rhombohedral Mg15CdB144N16 (R3m) was studied in HSE06, where its computed energy gap equals 2.3 eV.
The (310) surface of antiperovskite Cr3GaN (Pm-3m) (no spin) was studied in PBEsol, where its surface energy σ equals 2.4 J/m^2.
Within r2SCAN+rVV10, La4Rh3 (I-43d) is found to have a B0 of 65 GPa.
Within r2SCAN, the (10-11) facet of rhombohedral Sr6La2Al5Ta3O24 (R-3m) (remark: from the mean of two faces 1.7 eV apart) is found to have a semilocal ionization energy of 4.96 eV and a semi-local DFT electron affinity (EA) of 1.00 eV.
Cu2ZnSnTeSe3 (Cm) was studied in QSGW with the vertex, where its minimum direct band gap from QSGW with vertex corrections equals 0.64 eV.
Within r2SCAN+rVV10, C3H4O2N2 (C2/c) is found to have a volume of 8 Å^3/atom. Experiment gives it a volume of 9.05 Å³/atom (190 K, diffraction).
Within HSE06, as a correction to r2SCAN+rVV10, the (001) surface of ScInS3 (I41/amd) is found to have a HSE06 ionization potential of the most stable surface of 6.59 eV and an electron affinity (EA) from the HSE06 hybrid functional of 4.10 eV.
Within a hydrogen-like model (on r2SCAN's band mass), the point defect Na_i in cubic ordered Sr0.75Ca0.25O (Pm-3m) (remark: a hydrogen-like estimate) is found to have a position of the defect's donor level below E_CBM of 0.01 eV and a min(ET − EV, EC − ET) for the deepest defect level of 0.01 eV.
triclinic MoAl31Bi16Sb16 (P1) was studied in HSEsol, where its ΔHf equals -0.1 eV/atom.
monoclinic Y5Pt3 (C2/c) was studied in r2SCAN, where its volume equals 24 Å^3/atom.
orthorhombic Ag2S3 (Fdd2) was studied in HSE06, where its computed energy gap equals 2.2 eV.
La5Sn3 (P63/mcm) was studied in r2SCAN+rVV10, where its elongation of the equilibrium crystal shape equals 1, its flatness of the Wulff construction equals 1.1, its percentage area of the main crystallographic form in the equilibrium habit equals 35 %, its weighted surface energy of the Wulff shape equals 0.979 J/m^2, its nanoparticle formation energy (size 5 nm) equals -0.580 eV/atom and its Wadell sphericity of the Wulff polyhedron equals 0.96.
tetragonal AcSnO (P4/nmm) was studied in rev-vdW-DF2, where its total magnetic moment per atom equals 0.0 μB/atom.
Within r2SCAN, the (101) facet of tetragonal Ag2ZnGeTe4 (I-4) is found to have a surface energy σ of 0.3 J/m^2.
The neutral point defect V_Se in orthorhombic K2Hg3Ge2Se8 (Aea2) was studied in r2SCAN+rVV10, where its change in net spin moment caused by a single vacancy equals 0.00 μB.
Within r2SCAN, monoclinic Y3NiTe (C2/m) is found to have a shear modulus of 30 GPa and a tensile modulus of 76 GPa.
triclinic CePd7Au4 (P-1) was studied in r2SCAN, where its ΔHf equals -0.4 eV/atom.
orthorhombic Ca3Pd3Al (Cmcm) was studied in r2SCAN, where its ΔHf equals -0.7 eV/atom.
monoclinic Ag2In2SiSe6 (Cc) was studied in r2SCAN+rVV10, where its total magnetic moment per atom equals 0.0 μB/atom.
Ca2Ag3In5 (Cmc21) was studied in r2SCAN, where its shear modulus equals 18 GPa and its tensile modulus equals 48 GPa.
The (110) surface of Mn3Co8Si5 (Pm-3m) was studied in r2SCAN, where its E_ads(O) from r2SCAN equals -0.906 eV.
The (11-1) surface of ZrCd7Sb16 (C2) was studied in r2SCAN, where its surface energy σ equals 0.3 J/m^2.
Within r2SCAN, the (10-10) facet of hexagonal SrPd3Zn2 (P6/mmm) is found to have a workfunction of 2.7 eV.
ilmenite MgSnO3 (face: (0 1 2)) was studied in a search for surface states (r2SCAN), where its computed band gap at the surface equals 2.68 eV.
Within r2SCAN, the (31-2) facet of monoclinic Fe5Sn (C2/m) is found to have a workfunction of 4.0 eV.
Within r2SCAN, the (010) facet of orthorhombic PtGe4 (Ccce) is found to have a workfunction of 4.7 eV.
CaMgO2 (R-3m) was studied in r2SCAN, where its B0 equals 136 GPa.
Within r2SCAN+rVV10, the (001) surface of stannite Cu2HgSnSe4 (I-42m) is found to have an ionization potential of 5.0 eV.
Within r2SCAN, rhombohedral LaAl3Ge3 (R-3) is found to have a B0 of 64 GPa.
Within r2SCAN, the (111) facet of orthorhombic MnIrSi (Pnma) is found to have a workfunction of 4.5 eV.
Within r2SCAN, tetragonal Sr2Pt4SbAs2 (I-4m2) is found to have a B0 of 102 GPa.
Within r2SCAN+rVV10, the (21-31) facet of rhombohedral Cs4BaI6 (R-3c) is found to have a surface energy σ of 0.2 J/m^2.